DFT results

crystal & symmetry & functional & result & observed \\
\hline
EuMnB4 & Cmmm & r²SCAN & volume 10 Å³/atom & - \\
C$_{3}$N & C2/m & r2SCAN+rVV10 & density 2.54 g/cm³; energy above competing phases 222 meV/atom; cohesive energy 6.77 eV/atom; states at Fermi level 0.02 per eV per atom & - \\
SrSbAs$_{2}$ & C2/m & r²SCAN & density 5.34 g/cm³; energy above competing phases 7 meV/atom; cohesive energy 3.21 eV/atom; states at Fermi level 0.044 per eV per atom & - \\
VNiLa$_{2}$O$_{6}$ & R-3 & r2SCAN+U & largest atomic moment 1.68 μB; magnetisation 0.29 T; lead of parallel spins over the best other order 9 meV per magnetic atom & - \\
CoRb$_{4}$O$_{2}$F$_{3}$ & P4/nmm & r²SCAN & density 4.21 g/cm³; energy above competing phases 20 meV/atom; cohesive energy 3.88 eV/atom & - \\
LiLaC$_{2}$N$_{4}$ & P2$_{1}$/m & HSE & theoretical least direct gap 4.37 eV & - \\
ZrSiO4 & I41/amd & G0W0@r2SCAN & theoretical excess of the least direct gap over the band gap by G0W0, before the exciton 0.28 eV & - \\
MgNa$_{6}$O$_{4}$ & P6$_{3}$mc & r²SCAN & density 2.62 g/cm³; energy above competing phases 13 meV/atom; cohesive energy 3.41 eV/atom & - \\
KBiS2 & Fd-3m & GGA-PBE & theoretical least direct gap 1.64 eV & KBiS2 (alloy, Fm-3m): band gap 1.23 eV (diffuse reflectance) \\
Mn2ScMoO6 & R3 & the learned potential PET-OMATPES, at its own relaxed structure and not DFT's & volume in a learned potential, at its own relaxed structure 11.34 Å³ per atom; formation energy in a learned potential, at its own relaxed structures -2.459 eV per atom; energy above rivals in a learned potential, at its own relaxed structures -2 meV per atom & - \\
La$_{6}$Ba$_{2}$O$_{11}$ & R-3m & r2SCAN+rVV10 & theoretical band gap 3.4 eV & - \\
ZnTl$_{2}$S$_{4}$ & I-42m & the learned potential PET-MAD, at its own relaxed structure and not DFT's & volume by a learned potential 25.37 Å³ per atom; formation energy by a learned potential -0.419 eV per atom; energy above rivals by a learned potential 67 meV per atom & - \\